Computed values

Ta₅Pt (space group C2/m, no. 12), +0.75% biaxial strain in the (100) plane by EAM (force field) (remark: without LO-TO splitting) => highest optical phonon frequency at Γ 160 1/cm
CaCuAl (space group P6̄2m, no. 189) by PET-MAD-S 1.6 (machine-learned potential) (remark: without LO-TO splitting) => highest optical phonon frequency at Γ 287 1/cm
4H-Ag (space group P63/mmc), -1.2% uniaxial strain along [11-20] by EAM (force field) (remark: without LO-TO splitting) => highest optical phonon frequency at Γ 171 1/cm
hexagonal Pd₂Ge (space group P6̄2m, no. 189), +3% biaxial strain in the (0001) plane, other dimensions held by SevenNet-l3i5 (machine-learned potential) (remark: without LO-TO splitting) => highest optical phonon frequency at Γ 177 1/cm
BaSiO₃ (barium metasilicate) (space group Pm3̄m, no. 221), on the lattice of SrSiO3 by DFT (LDA) (remark: without LO-TO splitting) => highest optical phonon frequency at Γ 633 1/cm
MgIn₂S₄ (magnesium indium sulfide) (space group P4̄2m, no. 111) by BLYP (remark: without LO-TO splitting) => highest optical phonon frequency at Γ 310 1/cm
Mo3W2Al (space group P4/mmm) by DFT (PBEsol) (remark: without LO-TO splitting) => highest optical phonon frequency at Γ 308 1/cm
CsRb₂Br₃ (space group P3̄m1, no. 164), on the lattice of CsRb2Cl3 by hybrid DFT (HSE06) (remark: without LO-TO splitting) => highest optical phonon frequency at Γ 123 1/cm
SrNiBr6 (space group R-3m) by hybrid DFT (HSE06) (remark: doubtful: it relaxed to a cell whose proportions differ from the given one's by over 8%; without LO-TO splitting) => highest optical phonon frequency at Γ 286 1/cm
Ba₂AuAs (space group Fm3̄m, no. 225) by DFT (r2SCAN) (remark: without LO-TO splitting) => highest optical phonon frequency at Γ 103 1/cm
Pd₄Se (space group P4̄2₁c, no. 114), +2.4% uniaxial strain along [001] by PET-OMAD-S (machine-learned potential) (remark: without LO-TO splitting) => highest optical phonon frequency at Γ 231 1/cm
BaPdAgSnGe (space group Imm2) by DFT (PBEsol) (remark: without LO-TO splitting) => highest optical phonon frequency at Γ 191 1/cm
LiPtIn₂ (space group Fm3̄m, no. 225) by DFT (PBEsol) (remark: without LO-TO splitting) => highest optical phonon frequency at Γ 305 1/cm
CsCl-type CsBr (space group Pm-3m) by DFT (LDA) (remark: without LO-TO splitting) => highest optical phonon frequency at Γ 82 1/cm; vs measured: highest zone-centre phonon 76.39 cm⁻¹ (measured phonon dispersion)
CdZnGe₂Sb₄ (space group I4̄, no. 82), on the lattice of CdZnSn2Sb4 by SevenNet-l3i5 (machine-learned potential) (remark: without LO-TO splitting) => highest optical phonon frequency at Γ 163 1/cm
Cs3SeO4H (space group P-43m) by hybrid DFT (HSE06) (remark: without LO-TO splitting) => highest optical phonon frequency at Γ 870 1/cm
Ru₅Ge (space group P2/m, no. 10), +2% uniaxial strain along [010] by DFT (r2SCAN) (remark: without LO-TO splitting) => highest optical phonon frequency at Γ 245 1/cm
NbNi₂Cu (space group I4/mmm, no. 139) by DFT (PBEsol) (remark: without LO-TO splitting) => highest optical phonon frequency at Γ 247 1/cm
NaLi₂Bi (space group R3m, no. 160) by SG4 (remark: without LO-TO splitting) => highest optical phonon frequency at Γ 368 1/cm
Li4AgBr5 (space group R3m) by DFT (r2SCAN) (remark: without LO-TO splitting) => highest optical phonon frequency at Γ 366 1/cm
CaZrIr2 (space group P4/mmm), -4.5% biaxial strain in the (001) plane by DFT (PBEsol) (remark: without LO-TO splitting) => highest optical phonon frequency at Γ 251 1/cm
Zr₂S₂SeTe (space group P3m1, no. 156), +0.5% biaxial strain in the (0001) plane by rVV10 (remark: without LO-TO splitting) => highest optical phonon frequency at Γ 300 1/cm
BaMgAsBr (space group P4/nmm, no. 129) by DFT (PBEsol) (remark: without LO-TO splitting) => highest optical phonon frequency at Γ 267 1/cm
GeBi₂Te₄ (space group R3̄m, no. 166), -3.6% uniaxial strain along [1-100], other dimensions held by GFN1-xTB (tight binding) (remark: without LO-TO splitting) => highest optical phonon frequency at Γ 184 1/cm; vs measured: unstrained GeBi2Te4 (R-3m): highest zone-centre phonon 159.8 cm⁻¹ (single crystal, 4 K, Raman scattering)
NaCl-type strontia, +2.4% shear strain between [001] and [110] by PET-OMAD-S (machine-learned potential) (remark: without LO-TO splitting) => highest optical phonon frequency at Γ 199 1/cm; vs measured: unstrained SrO (Fm-3m): highest zone-centre phonon 224.2 cm⁻¹ (TO mode)
SnGe₃S₂Se₂ (space group R3m, no. 160) by DFT (r2SCAN) (remark: doubtful: it relaxed to a cell whose proportions differ from the given one's by over 8%; without LO-TO splitting) => highest optical phonon frequency at Γ 272 1/cm
CoAlO₃ (space group R3̄, no. 148), on the lattice of TiAlO3 by PET-OMat-S (machine-learned potential) (remark: without LO-TO splitting) => highest optical phonon frequency at Γ 556 1/cm
Si5C3 (space group R3m) by MACE-MPA-0 (machine-learned potential) (remark: without LO-TO splitting) => highest optical phonon frequency at Γ 672 1/cm
MgAgPtZn (space group F-43m) by MACE-MPA-0 (machine-learned potential) (remark: without LO-TO splitting) => highest optical phonon frequency at Γ 244 1/cm
Cs₂SeCl₄Br₂ (space group I4/mmm, no. 139) by DFT (PBEsol) (remark: without LO-TO splitting) => highest optical phonon frequency at Γ 262 1/cm
Cs2Cd2SPo2 (space group C2/m), +1% uniaxial strain along [001] by DFT (PBEsol) (remark: without LO-TO splitting) => highest optical phonon frequency at Γ 314 1/cm
Cd3STe2 (space group Imm2), -3% biaxial strain in the (001) plane, other dimensions held by PET-OMAD-S+D3(BJ) (machine-learned potential) (remark: without LO-TO splitting) => highest optical phonon frequency at Γ 308 1/cm